Calculated properties

Task: estimate the G0W0 with spin-orbit coupling result for Rb₂HgSnTe₄ (I4̄2m, tetragonal).
Answer: calculated VBM–CBM gap 1.39 eV

Q: What does r2SCAN give for Li4C3 (C2/m)?
A: The electronic contribution to the dielectric constant from r2SCAN is 5.08.

Task: estimate the r2SCAN result for NaZrNi (Cmcm, orthorhombic).
Answer: max. atomic moment 0.06 Bohr magnetons, magnetization 0.00 T, abs(P(EF)) 0.00 % and ferromagnetic stabilization energy relative to the lowest competing magnetic order -7 meV per magnetic atom

Q: What does r2SCAN+rVV10 give for Ca₆ZrSe₈ (Fm3̄m, cubic)?
A: The mean atomic volume is 26.8 A^3/atom.

Q: What does r2SCAN give for a (112̄6) slab of Hf₃ZrO (R3, rhombohedral)?
A: The E_surf is 1.94 J m-2.

Task: estimate the r2SCAN result for Sc₁₅CrC₈ (P3m1, trigonal).
Answer: mean atomic volume 17.7 A^3/atom

Task: estimate the r2SCAN+rVV10 result for Ca₃Au₄ (R3̄, rhombohedral).
Answer: modulus of elasticity in shear 19 GPa and tensile modulus 52 GPa

Task: estimate the r2SCAN result for Ga₄C₃ (R3̄m, rhombohedral).
Answer: formation energy 0.46 eV/atom

Q: What does r2SCAN give for SrO₃ (Aea2, orthorhombic)?
A: The density ρ is 3.95 g/cm^3, the energy relative to competing phases is 71 meV atom⁻¹ and the E_coh per atom is 4.09 eV/atom.

Q: What does r2SCAN+rVV10 give for CaZnIn (Pnma, orthorhombic)?
A: The degree of elongation of the equilibrium particle shape is 1.17, the particle flatness (Wulff model) is 1.083, the Wulff area ratio A_{hkl}/A_total for the dominant form is 40 %, the area-averaged γ of the equilibrium crystal shape (ECS) is 0.95 J m-2, the formation energy of a 5 nm nanoparticle is -0.290 eV/atom and the Wulff crystal sphericity is 0.93.

Task: estimate the r2SCAN result for BaZnO₂ (P3₁21, trigonal) (remark: without LO-TO splitting).
Answer: highest-frequency Γ mode without LO–TO splitting 628 1/cm

Task: estimate the r2SCAN result for GaAlP₂ (P4̄m2, tetragonal).
Answer: formation energy -0.63 eV/atom

Task: estimate the r2SCAN+rVV10 result for a (101) slab of CaHgF₄ (P4/mmm, tetragonal).
Answer: semilocal EA 4.90 eV and semilocal ionisation potential IP = E_vac − EV 7.94 eV

Q: What does r2SCAN+rVV10 give for a (110) slab of Rb₂SrBr₄ (Pbam, orthorhombic)?
A: The E_surf is 0.25 J m-2.

Q: What does G0W0 from r2SCAN (with r2SCAN's spin-orbit coupling added) give for GaSbSe₃ (Cmc2₁, orthorhombic)?
A: The calculated direct bandgap Eg,dir (G0W0 with SOC) is 2.04 eV and the calculated energy of the minimum direct gap above Eg in G₀W₀ with SO coupling is 0.11 eV.

Q: What does LDA give for a neutral vacancy on the calcium sublattice in NaCaPd₂Si (C2, monoclinic) (Ca-rich regime)?
A: The E_form is 3.02 eV.

Q: What does r2SCAN give for DyPt3Si2 (Imma)?
A: The formation energy is -0.94 eV/atom.

Q: What does r2SCAN+rVV10 give for a (311) slab of Sr₂(CN₂)F₂ (Cmce, orthorhombic)?
A: The VBM depth below vacuum is 4.28 eV.

Q: What does a fit to the RPA's screening (on r2SCAN's bands) give for Tl₂Cu₂SnTe₄ (Fmm2, orthorhombic)?
A: The inverse screening length is 1.19 Å⁻¹.

Task: estimate the r2SCAN+U result for FeIn11Mo12O48 (Cmmm).
Answer: density ρ 6.25 g/cm^3 and energy relative to competing phases 11 meV atom⁻¹

Q: What does r2SCAN give for Mg2IrSi (P63/mmc)?
A: The modulus of elasticity in shear is 77 GPa and the tensile modulus is 190 GPa.

Task: estimate the r2SCAN result for ilmenite CdTiO₃.
Answer: formation energy -2.55 eV/atom
Experimentally, CdTiO3 (R-3) has a formation enthalpy of -1231 kJ/mol, or -2.551 eV/atom (298 K, Barin's thermochemical tables).

Q: What does DD-RSH-CAM give for delta′-SrSiO₃ (P2₁/c, monoclinic)?
A: The calculated DD-RSH-CAM band gap is 8.83 eV.

Q: What does the study of doping limits (r2SCAN+rVV10, against HSE06's band edges) give for PtS₂ (P3̄m1, trigonal)?
A: The EC − EF at the n-type doping limit is -0.80 eV and the p-type Fermi level limit above Ev is -1.29 eV.

Q: What does r2SCAN give for zb-CrAs?
A: The mean atomic volume is 22.4 A^3/atom.
Experimentally, CrAs (Pnma) has a volume of 15.57 Å³/atom (diffraction).

Task: estimate the r2SCAN+rVV10 result for Hf3Te2 (I4/mmm).
Answer: formation energy E_f of the most favorable swap defect between two different elements 3.55 eV

Task: estimate the r2SCAN0 result for Ca₁₆FeSi₇O₃₂ (P1, triclinic) (remark: the magnetic order is undecided).
Answer: magnetization M 0.07 μB/atom

Q: What does r2SCAN+rVV10 give for Cd₂Sn₂BiP₃ (C2, monoclinic)?
A: The compression modulus is 56 GPa.

Q: What does r2SCAN give for Y₆CoBi₂ (P6̄2m, hexagonal)?
A: The calculated VBM–CBM gap is 0.00 eV.

Q: What does the study of a defect (r2SCAN+rVV10, against HSE06's band edges) give for interstitial fluorine in AgMg₂InSe₄ (Cm, monoclinic)?
A: The mid-gap defect formation energy in the most favourable chemical-potential limit is 0.58 eV and the formation energy of the interstitial with the Fermi level at midgap, referenced to the pure element is -3.79 eV.

Task: estimate the r2SCAN result for a (011) slab of CoRu (Pmma, orthorhombic).
Answer: work function φ 4.76 eV

Q: What does r2SCAN+rVV10 give for Ge2SiSe6 (I-42d)?
A: The mean atomic volume is 26.5 A^3/atom.